DFT results

PBEsol predicts that BiSbAsPO10 (space group P1, triclinic) has an E_f of -1.20 eV atom⁻¹. PET-OMat-S (machine-learned potential) predicts that NbV (space group Pm-3m) has an E_f of 0.06 eV atom⁻¹. PET-OMat-S (machine-learned potential) gives ordered Hf0.875Zr0.125Si (space group C2, monoclinic) an E_f of -0.83 eV atom⁻¹. rVV10 predicts that PtMo3Te8 (space group Pmm2) has an E_f of -0.10 eV atom⁻¹. PBE gives Sr2Ca2AsPBr2 (space group I4/mmm, tetragonal) an E_f of -1.49 eV atom⁻¹. r2SCAN gives silica (SiO2) (space group P6222, hexagonal) an E_f of -3.01 eV atom⁻¹. Experiment gives SiO2 (phase not stated) a formation enthalpy of -911 kJ/mol. SevenNet-l3i5 (machine-learned potential) predicts that orthorhombic silver sulfate (space group Fddd, orthorhombic) has an E_f of -0.86 eV atom⁻¹. When it is measured, the formation enthalpy is -716 kJ/mol (298.15 K, evaluated thermochemical table). SevenNet-l3i5 (machine-learned potential) predicts that AuCu3Sn4 (space group P-3m1, trigonal) has an E_f of -0.06 eV atom⁻¹. PBE predicts that a sheet of Ga3TeSeS has an E_f of -0.52 eV atom⁻¹. PBEsol predicts that WMoSi4 (space group Cmmm) (remark: doubtful: it includes the strain energy of another functional's geometry) has an E_f of -0.52 eV atom⁻¹. PBEsol gives Hg5ZnSe3Te3 (space group Cm, monoclinic) an E_f of -0.20 eV atom⁻¹. r2SCAN predicts that TiSnSe4 (space group P2/m) (remark: doubtful: it includes the strain energy of another functional's geometry) has an E_f of -0.78 eV atom⁻¹. PBE gives Al3PAsSb (space group P3m1, trigonal) an E_f of -0.37 eV atom⁻¹. PBEsol gives Al2In4SbAs4P (space group P1, triclinic) an E_f of -0.23 eV atom⁻¹. PET-OMat-S (machine-learned potential) gives α-nickel(II) sulfide (space group P63/mmc, hexagonal) an E_f of -0.28 eV atom⁻¹. As measured, it has a formation enthalpy of -92.8 kJ/mol (NiAs type, 298 K). PBE predicts that hexagonal niobium disilicide (remark: doubtful: it includes the strain energy of another functional's geometry) has an E_f of -0.55 eV atom⁻¹. Experiment gives it a formation enthalpy of -32.1 kcal/mol (298 K).